Computed values

r2SCAN+U run on orthorhombic Mn2ScO4 (space group Imma) finished: rate of change of the band gap with pressure = -8.5 meV/GPa, calculated ∂Eg/∂(ln V) = 1.25 eV, calculated logarithmic volume derivative of the minimum direct bandgap = 1.29 eV, logarithmic derivative of the magnetic moment with respect to volume = 0.20, hydrostatic bulk modulus = 147 GPa
r2SCAN+rVV10 run on orthorhombic C12H6N2O4Pb (space group Pmn21) finished: rate of change of the band gap with pressure = -52.7 meV/GPa, calculated ∂Eg/∂(ln V) = 1.13 eV, calculated logarithmic volume derivative of the minimum direct bandgap = 1.13 eV, hydrostatic bulk modulus = 21.4 GPa
r2SCAN+rVV10 run on trigonal ZnC2O4·4H2O (space group P3121) finished: rate of change of the band gap with pressure = -44.7 meV/GPa, calculated ∂Eg/∂(ln V) = 0.90 eV, calculated logarithmic volume derivative of the minimum direct bandgap = 1.04 eV, hydrostatic bulk modulus = 20.0 GPa
r2SCAN run on monoclinic Ag3AsO4 (space group C2/c) finished: rate of change of the band gap with pressure = -22.6 meV/GPa, calculated ∂Eg/∂(ln V) = 1.50 eV, calculated logarithmic volume derivative of the minimum direct bandgap = -1.07 eV, hydrostatic bulk modulus = 66.3 GPa
r2SCAN run on tetragonal Hf3Pt4Sb4 (space group I-42m) finished: rate of change of the band gap with pressure = 21.9 meV/GPa, calculated ∂Eg/∂(ln V) = -2.80 eV, calculated logarithmic volume derivative of the minimum direct bandgap = -5.21 eV, hydrostatic bulk modulus = 128 GPa
r2SCAN run on LaFeN3 (space group C2/m) finished: rate of change of the band gap with pressure = -5.8 meV/GPa, calculated ∂Eg/∂(ln V) = 0.47 eV, calculated logarithmic volume derivative of the minimum direct bandgap = 0.70 eV, logarithmic derivative of the magnetic moment with respect to volume = 1.14, hydrostatic bulk modulus = 82.2 GPa
r2SCAN+rVV10 run on rhombohedral InSe finished: rate of change of the band gap with pressure = -24.7 meV/GPa, calculated ∂Eg/∂(ln V) = 0.63 eV, calculated logarithmic volume derivative of the minimum direct bandgap = 0.63 eV, hydrostatic bulk modulus = 25.5 GPa [experiment: bulk modulus = 35 GPa (3-layer polytype, ultrasonic measurement)]
r2SCAN run on InVO4 (space group Pnc2) finished: rate of change of the band gap with pressure = 2.1 meV/GPa, calculated ∂Eg/∂(ln V) = -0.29 eV, calculated logarithmic volume derivative of the minimum direct bandgap = -0.85 eV, hydrostatic bulk modulus = 138 GPa [experiment: InVO4 (Cmcm): bulk modulus = 69 GPa (powder, synchrotron X-ray diffraction in a diamond-anvil cell); InVO4 (phase II): pressure slope of the gap = 13.5 meV/GPa (optical absorption)]
r2SCAN+U run on (NH4)2NaCrF6 (space group Fm-3m) finished: rate of change of the band gap with pressure = 19.6 meV/GPa, calculated ∂Eg/∂(ln V) = -0.87 eV, calculated logarithmic volume derivative of the minimum direct bandgap = -0.87 eV, logarithmic derivative of the magnetic moment with respect to volume = 0.02, hydrostatic bulk modulus = 44.7 GPa
r2SCAN run on LaCuZnP2 (space group P3m1) finished: rate of change of the band gap with pressure = -27.4 meV/GPa, calculated ∂Eg/∂(ln V) = 2.48 eV, hydrostatic bulk modulus = 90.2 GPa
r2SCAN run on monoclinic LiPr2OsO6 (space group P21/c) (remark: 4f levels left out; 4f moments left out) finished: rate of change of the band gap with pressure = -18.5 meV/GPa, calculated ∂Eg/∂(ln V) = 2.10 eV, calculated logarithmic volume derivative of the minimum direct bandgap = 2.10 eV, logarithmic derivative of the magnetic moment with respect to volume = 0.14, hydrostatic bulk modulus = 114 GPa
r2SCAN run on monoclinic La4Al6O15 (space group C2/c) finished: rate of change of the band gap with pressure = 60.4 meV/GPa, calculated ∂Eg/∂(ln V) = -5.03 eV, calculated logarithmic volume derivative of the minimum direct bandgap = -4.24 eV, hydrostatic bulk modulus = 83.3 GPa
r2SCAN run on rhombohedral AuRhS2 (space group R-3m) finished: rate of change of the band gap with pressure = -3.2 meV/GPa, calculated ∂Eg/∂(ln V) = 0.34 eV, calculated logarithmic volume derivative of the minimum direct bandgap = 0.28 eV, hydrostatic bulk modulus = 107 GPa
r2SCAN run on monoclinic CaYP7O20 (space group C2/c) finished: rate of change of the band gap with pressure = 59.2 meV/GPa, calculated ∂Eg/∂(ln V) = -2.54 eV, hydrostatic bulk modulus = 42.9 GPa
r2SCAN run on cubic Sn2ClF3 (space group P213) finished: rate of change of the band gap with pressure = -0.3 meV/GPa, calculated ∂Eg/∂(ln V) = 0.01 eV, calculated logarithmic volume derivative of the minimum direct bandgap = 0.45 eV, hydrostatic bulk modulus = 20.9 GPa
r2SCAN+rVV10 run on triclinic C16H12Cl2CoN8 (space group P-1) finished: rate of change of the band gap with pressure = -23.9 meV/GPa, calculated ∂Eg/∂(ln V) = 0.44 eV, calculated logarithmic volume derivative of the minimum direct bandgap = 0.30 eV, logarithmic derivative of the magnetic moment with respect to volume = 0.00, hydrostatic bulk modulus = 18.3 GPa